DFT results

Crystal, Symmetry, System, Theory, Result, experiment
Pt4Be3, P4/mmm, -, r2SCAN, "line resistivity at 8 nm linewidth and 300 K (square cross-section, r2SCAN) 13.6 μΩ cm", -
orthorhombic Cs2GeBrCl3, Imm2, -, r²SCAN+rVV10, V/N 35.2 Å³/atom, -
NiAs-type AlAs, P63/mmc, -, isotropic Eliashberg theory in PBEsol, superconducting critical temperature Tc from the isotropic Eliashberg equations 0.4 K, -
normal spinel Mg2TiO4, -, temperature: 300, r2SCAN, "κL along the highest-κ direction at 300 K (r2SCAN, BTE) 28.19 W/(m·K); mean κ_lat at 300 K with no phonon–isotope scattering (r2SCAN phonon BTE) 28.84 W/(m·K); four-phonon scattering rate of heat-carrying phonons normalized to their total rate at 300 K (Boltzmann equation, r2SCAN functional) 4 %; Λ50 at 300 K (phonon BTE, r2SCAN) 66.7 nm", -
cubic SrSiF6, Fm-3m, -, HSE06, calculated minimum vertical gap between the valence and conduction bands 9.31 eV, -
Na3AlF6, R-3, -, r²SCAN+rVV10, V/N 12.3 Å³/atom, "Na3AlF6 (P21/c): volume 11.79 Å³/atom (295 K, diffraction)"
triclinic Rb2TaO3(OH), P1, -, r2SCAN, net magnetic moment μ 0.00 μ_B/atom, -
Mg5CdTe2O12, P1, -, r2SCAN, electron effective mass m* 0.40 m_e, -
Y3NiPt, R3, -, r2SCAN, formation enthalpy -0.70 eV atom⁻¹, -
rhombohedral Na4HgP2, R-3m, -, r²SCAN+rVV10 with independent particles and HSE06's gap, independent-particle electronic dielectric constant 5.94; variation of the optical absorption onset with polarisation 0.16 eV; linear absorption coefficient at a wavelength of 589 nm 1.16 per μm, -
cubic LiMgTl2, Fm-3m, "wavelength: 250, thickness: 10", PBEsol, "minimum principal-axis plasma energy ħω_p,min 9.15 eV; principal plasma energy ratio ħω_p,mid/ħω_p,max 1; optical reflectance for 250 nm light 73 %; −ε′/ε″ (250 nm) 2.17; CIE L* 96; a* (+ red, − green) -8", -
monoclinic RbGaBr3, P21/c, -, r²SCAN+rVV10, formation enthalpy -1.38 eV atom⁻¹, -